Simulation summary

crystal, space group, case, functional, remark, result, experimental value
monoclinic WNb₃Si₂, "C2, No. 5", -, AM05, -, density of electronic states g(E) within roughly 0.4 eV on either side of the Fermi level 0.717 states/eV per atom, -
Ga2Al3Sb5, I-4m2, -, r2SCAN, -, V/N 29.3 Å³ per atom, -
gallium monotelluride, -, 2D sheet, rSCAN, -, EA 3.78 eV, -
cubic GaGe₃, "Fm3̄m, No. 225", -, LDA, doubtful, density of electronic states g(E) within roughly 0.2 eV on either side of the Fermi level 0.548 states/eV per atom; average vF 10.27 10⁵ m/s, -
tetragonal ScSrB₄C₄, "P4/m, No. 83", [110] axis strained uniaxially by -2%, PBEsol, -, density of electronic states g(E) within roughly 0.2 eV on either side of the Fermi level 0.119 states/eV per atom; E(ε) − E(0) 5.575 meV atom⁻¹; σ_uniaxial (tensile > 0) -8.743 GPa, -
monoclinic ordered Si₂.₅Ge₀.₅N₄, "Pm, No. 6", -, TPSS, -, calculated E_gap 4.23 eV, -
trigonal Zn₃Hg₃STe₅, "P3m1, No. 156", -, MACE-MPA-0+D3(BJ) (machine-learned potential), -, Hill shear modulus 12.85 GPa; Hill-averaged Young's modulus 35.24 GPa; second-order elastic constant C11 61.15 GPa; second-order elastic constant C12 42.21 GPa; second-order elastic constant C13 29.98 GPa; second-order elastic constant C33 84.06 GPa, -
orthorhombic TiSi₂O₆, "C222, No. 21", "(100) biaxial strain, ε = +2.4%", LDA, -, V/N 15.8 Å³ per atom, -
trigonal CrNbCN, "P3m1, No. 156", "(112̄0) biaxial strain, ε = +1%", r2SCAN, -, V/N 9.8 Å³ per atom, -
TaMoCN, P3m1, +1.2% shear strain between [0001] and [1-100], PBE, -, mean NN distance 2.192 Å; shortest N–X distance (X in the first shell) 2.205 Å; first-shell N bond distance (max.) 2.277 Å, -
rhombohedral AlBiLuScO₆, "R3, No. 146", using the ScGaBiAlO₆ cell parameters, PBE, without LO-TO splitting, highest Γ-point phonon frequency 746 cm⁻¹, -
tetragonal ZrAl₂SrO₆, "P4/mmm, No. 123", -, SevenNet-l3i5 (machine-learned potential), without LO-TO splitting, highest Γ-point phonon frequency 874 cm⁻¹, -
InGeSbTe4, I-4m2, at 8 GPa, PBEsol, -, volume strain εV -12.16 %, -
TaMoS4, P-6m2, +1.5% biaxial strain in the (0001) plane, LDA, -, density of electronic states g(E) within roughly 0.2 eV on either side of the Fermi level 0.398 states/eV per atom; E(ε) − E(0) 6.950 meV atom⁻¹; average of the two in-plane principal stresses (tension taken as positive) 4.155 GPa, -
tetragonal TiMoHf₂O₈, "P4̄2m, No. 111", -, PBEsol, doubtful, maximum spin magnetic moment on a single atom 1.541 Bohr magnetons, -
monoclinic Ta₂W₂GeSi₇, "Pm, No. 6", -, MACE-MPA-0 (machine-learned potential), without LO-TO splitting, highest Γ-point phonon frequency 367 cm⁻¹, -
GaAlAs2, Pmc21, -, PET-OMat-S (machine-learned potential), -, minimum optical phonon frequency ω_min at the Γ point (imaginary modes negative) 55.59 cm⁻¹, -
orthorhombic GaLiSSe, "I2₁2₁2₁, No. 24", -, PBEsol, -, V/N 21.6 Å³ per atom, -
orthorhombic WGe₂SiO₈, "Immm, No. 71", -, PBE, -, V/N 9.9 Å³ per atom, -
tantalum disulphide, -, "2D sheet, ε_biax = +1.6% in plane", PW91, -, density of electronic states g(E) within roughly 0.2 eV on either side of the Fermi level 0.766 states/eV per atom, -
fluorite-type nickel disilicide, -, pressure: 16 GPa, r2SCAN, -, V/N 12.0 Å³ per atom, NiSi2 (Fm-3m) at ambient pressure: volume = 13.17 Å³/atom (diffraction)
tetragonal Ti₂PbCaO₆, "P4mm, No. 99", -, PBE, -, me* 0.92 mₑ, -
orthorhombic SnMgH₃, "Cmcm, No. 63", -, PW91, -, density of electronic states g(E) within roughly 0.2 eV on either side of the Fermi level 0.170 states/eV per atom, -
rhombohedral ordered Al₀.₂Sc₀.₈N, "R3̄m, No. 166", "(0001) biaxial strain, ε = -1%", r2SCAN, -, V/N 10.6 Å³ per atom, -
orthorhombic Sn₂ScSrSi₂, "Amm2, No. 38", "(001) biaxial strain, ε = -1%", PBEsol, -, first-shell Sn bond distance (max.) 3.595 Å; ε⊥ (normal to the (001) plane) 0.880 %, -
tetragonal Al₂Co₄NbTi, "P4/mmm, No. 123", -, AM05, -, V/N 12.3 Å³ per atom, -
rhombohedral ZrMg₂SiO₆, "R3, No. 146", -, SevenNet-0 (machine-learned potential), -, V/N 10.4 Å³ per atom, -
tetragonal AuCs₂AsI₆, "P4/mmm, No. 123", -, MACE-MPA-0 (machine-learned potential), -, minimum optical phonon frequency ω_min at the Γ point (imaginary modes negative) -48.56 cm⁻¹, -
orthorhombic Sn₂Si, "Imm2, No. 44", pressure: 4 GPa, GFN1-xTB (tight binding), -, V/N 27.3 Å³ per atom, -
orthorhombic Ni₃PtSi₄, "Cmc2₁, No. 36", -, PBEsol, -, density of electronic states g(E) within roughly 0.4 eV on either side of the Fermi level 0.297 states/eV per atom, -
orthorhombic NbTaAsP, "Imm2, No. 44", "(100) biaxial strain, ε = +0.5%", PBEsol, "doubtful: the k-mesh, or the interpolation on it, may be too coarse", density of electronic states g(E) within roughly 0.2 eV on either side of the Fermi level 0.147 states/eV per atom, -
tetragonal BSbO₄, "I4₁/amd, No. 141", -, LDA, -, K0 224 GPa, -